DFT results

Calculations on Si_In (site 3 of 4) in ordered InSe₀.₇₅S₀.₂₅ [P3m1] (sublattice concentration 1/16) with MACE-MPA-0 (machine-learned potential) (remark: doubtful: it includes the strain energy of another functional's geometry) yield an energy of substitution of 0.9 eV.

Calculations on the (101) surface of L10 TiGa [P4/mmm] (9.1 Å film) with SCAN yield a D(E) averaged from about 0.2 eV below to about 0.2 eV above E_F of 0.916 states/eV per atom.

With r2SCAN, we obtain for D019 WCo3 [P63/mmc] a D(E) averaged from about 0.4 eV below to about 0.4 eV above E_F of 0.598 states/eV per atom, a near-E_F spin polarization of -0.63 % and a largest single-site spin moment (m_max) of 0.762 Bohr magnetons.

With PBE, we obtain for the (0001) face of hcp copper [P6₃/mmc] (film thickness 4.1 Å) a work function Φ of 4.4 eV. Experiment gives Cu (Fm-3m) a work function of 4.5 eV (photoelectric).

Calculations on the (1 0 1) face of Na₂Zn [I4/mcm] (film thickness 11.2 Å) with r2SCAN (remark: doubtful: it includes the strain energy of another functional's geometry) yield a surface energy σ of 0.3 J/m2.

Calculations on the (112̄0) face of Ge₃C [P6̄m2] (film thickness 7.2 Å) with r2SCAN (remark: doubtful: it includes the strain energy of another functional's geometry) yield a surface energy σ of 0.1 J/m2.

With r2SCAN, we obtain for the (112̄0) face of VNbC₂ [P6̄m2] (film thickness 7.6 Å) (remark: doubtful: it includes the strain energy of another functional's geometry) a surface energy σ of 3.0 J/m2.

With PBE, we obtain for wurtzite aluminum phosphide [P6₃mc] a lattice parameter along the a axis of 3.890 Å, a c-axis length of 6.386 Å, a density of 2.300 g/cm³, an average nearest-neighbour interatomic distance of 2.384 Å and an average nearest-neighbor distance around P (CN = 4) of 2.386 Å. Experimentally, AlP (cubic, F-43m) has a density of 2.4 g/cm³ (300 K).

With PET-OMat-S (machine-learned potential), we obtain for V₃NbO₁₀ [Amm2] a highest Γ-point phonon frequency of the simulation cell of 941.4 1/cm.

Calculations on P_Se in ordered SrSe₀.₅S₀.₅ [P4/mmm] (sublattice concentration 1/8) with PET-OMat-S (machine-learned potential) yield an energy of substitution of 2.6 eV.

With PET-OMat-S (machine-learned potential), we obtain for FeCo₂O₄ spinel a bulk modulus K of 202 GPa.

With PBEsol, we obtain for Se_P in zinc blende gallium phosphide (sublattice concentration 1/16) a calculated maximum gap around the Fermi energy of 1.306 eV and a calculated electronic gap between occupied and empty levels of 0.000 eV. In the lab, undoped GaP (zinc-blende, F-43m) shows a band gap of 2.3 eV (indirect).

With PBEsol+D3(BJ)-ATM, we obtain for chalcopyrite silver indium selenide [I4̄2d] a cell volume per atom of 27 Å³/atom. Measurements on it find a volume of 27.27 Å³/atom (diffraction).

Calculations on the (0 1 0) face of W₂MoGe₂Si₄ [C2/m] (film thickness 4.6 Å) with r2SCAN yield a surface energy σ of 2.1 J/m2.

With PBEsol, we obtain for neutral Mn_Sr in Ruddlesden-Popper Sr₂MnO₄ (28-atom supercell, referenced to the pure elements) a formation energy of 4.7 eV.

Calculations on O substituting for Br in a sheet of ZrAsBr (1 in 12) with LDA yield a lattice parameter along the a axis of 3.700 Å, a distance between the outermost atomic planes of 3.322 Å and a relative change in area per atom of -1.909 %.